Simulation summary

When Na17Li3H2(CH3)2(CN2)8 (space group No. 1) is calculated with r2SCAN+rVV10, the magnetic moment per atom is 0.00 μB/atom.
When an AlBeGa4Ir6(100) slab (space group No. 4) is calculated with r2SCAN meta-GGA, the surface energy γ is 1.93 J m-2.
When LiBa4Ta3N8 (space group P21/c) is calculated with r2SCAN meta-GGA, the formation energy is -1.26 eV per atom.
We ran r2SCAN meta-GGA on SrCaLaCu2ZnSi3 (space group C2/m) and found that its formation energy is -0.54 eV per atom.
When BeP4Zn (space group No. 14) is calculated with r2SCAN meta-GGA, the formation energy is -0.34 eV per atom.
When GdO4Rb2Sc (space group No. 57) is calculated with an estimate of Ce³⁺'s light (PBEsol ΔSCF and a learned potential's force constants, scaled to measurement), the estimated Ce³⁺ 5d–4f photoluminescence (PL) energy is 1.99 eV.
When Al2MgO24Si10 (space group No. 1) is calculated with DFT (PBEsol), the density ρ is 1.78 g cm⁻³ and the ΔE vs. competing phases is 83 meV per atom.
We ran r2SCAN meta-GGA on NaWO3 (space group C2/m) and found that its formation energy is -2.25 eV per atom.